First-principles data

At the PBEsol+DMFT level, NiCo2Se4 in C2/m shows a largest lasting moment of a d shell in the paramagnet of 0.208 μB, a largest instantaneous moment of a d shell of 1.369 μB and a mass enhancement of the quasiparticles of 1.396. According to DFT (PBEsol), the (110) surface of Ca8RhAg2 in C2/m, monoclinic (thickness t = 10.0 Å) has a density of states within about 0.2 eV of the Fermi level of 0.818 states/eV per atom. According to DFT-LDA, a neutral K vacancy in KCuS in P63/mmc (24-atom cell, from the pure elements) (remark: doubtful: it includes the strain energy of another functional's geometry) has a formation energy of 2.37 eV. At the r2SCAN+D3(BJ) level, VSnS2Se2 in Pm shows a density of states within about 0.2 eV of the Fermi level of 0.402 states/eV per atom, a spin polarisation near the Fermi level of 70.40 % and a largest spin moment on one atom of 1.333 μB. According to r2SCAN meta-GGA, ScPtPdNi in Pmmm, orthorhombic has a density of states within about 0.4 eV of the Fermi level of 0.602 states/eV per atom, a spin polarisation near the Fermi level of -52.73 % and a largest spin moment on one atom of 0.538 μB. At the DFT (PBEsol) level, the (100) surface of In5As2Sb3 in C2/m, monoclinic (thickness t = 11.9 Å) (remark: doubtful: the cells may differ in a second way, such as a distortion that only some of them made, so their differences needn't come from the stated change) shows a mean distance to the nearest neighbour of 2.791 Å. According to DFT (PBEsol), GdRu2Si2 in I4/mmm has a lattice constant a of 4.144 Å and a lattice constant c of 9.562 Å. In experiments on it, a = 4.165, c = 9.613 Å (tetragonal ThCr2Si2-type, 300 K, neutron powder diffraction). At the AM05 level, a Hf dopant on a La site in LaZnAl2Si in I4mm, tetragonal (substitution level 1/9) (remark: doubtful: it includes the strain energy of another functional's geometry) shows a substitution energy of 2.36 eV. At the HSE06 hybrid DFT level, a Cu dopant on an Ag site in AgSn5 in Fmmm, orthorhombic (substitution level 1/4) shows a density of states within about 0.4 eV of the Fermi level of 0.392 states/eV per atom. At the HSE06 hybrid DFT level, a Pt dopant on a Ru site in Ru2Cl5I in Amm2, orthorhombic (substitution level 1/8) (remark: doubtful: a missing or small moment may come from starting with too little spin, or none) shows a density of states within about 0.4 eV of the Fermi level of 0.385 states/eV per atom. According to r2SCAN meta-GGA, the (010) surface of Cs2CaClI3 in Immm (12.1 Å film) has an electron affinity of 1.26 eV. According to HSE06 hybrid DFT, the (100) surface of Mn2CoNi in I-4m2, tetragonal (thickness t = 5.2 Å) (remark: doubtful) has a work function of 3.97 eV. According to PET-OMat-S (machine-learned potential), Sc6GeTe4S in C2/m, monoclinic has a volume of 23.7 Å³/atom. According to HSE12, the (101) surface of Ta4FeZn in P4/mcc, tetragonal (thickness t = 5.8 Å) has a density of states within about 0.2 eV of the Fermi level of 0.595 states/eV per atom. According to vdW-DF-cx, the neutral Fe self-interstitial in ZnFePO5 in P-1, triclinic (32-atom cell, chemical potentials of the pure elements) (remark: doubtful: it includes the strain energy of another functional's geometry) has a formation energy of -0.23 eV. At the HSEsol level, the (110) surface of ZrO2 in Pca21 (10.9 Å film) shows an ionization energy of 6.65 eV. At the r2SCAN+rVV10 level, the (11-20) surface of CuZnTe2 in P3m1, trigonal (thickness t = 8.3 Å) (remark: doubtful: it includes the strain energy of another functional's geometry) shows a surface energy of 0.48 J/m2. According to rVV10, a Ge dopant on a Sn site in SnTe in Pnma, orthorhombic (substitution level 1/16) has a density of states within about 0.4 eV of the Fermi level of 0.082 states/eV per atom. According to PET-OMat-S+D3(BJ) (machine-learned potential), a S dopant on a Br site (4-fold site) in Cs2Li3Br5 in C2/m, monoclinic (substitution level 1/15) has a substitution energy of 2.66 eV. At the SevenNet-l3i5 (machine-learned potential) level, InSb2O4Cl in P4/mmm, tetragonal shows a volume of 15.7 Å³/atom. At the r2SCAN meta-GGA level, the (111) surface of Ca2Rh in Fm-3m (7.9 Å film) shows a density of states within about 0.2 eV of the Fermi level of 0.801 states/eV per atom. According to M08-SO, Ba2CaB2Se5S in P1, triclinic has a computed band gap of 4.42 eV. At the HSE06 hybrid DFT level, the neutral C vacancy in Cs2CO3 in P21/c, monoclinic (supercell of 24 atoms) shows a computed widest gap near the Fermi level of 3.632 eV and a computed gap between filled and empty levels of 3.632 eV. At the r2SCAN meta-GGA level, BaAgNiF6 in C2, monoclinic shows a net magnetic moment of 0.11 μB/atom.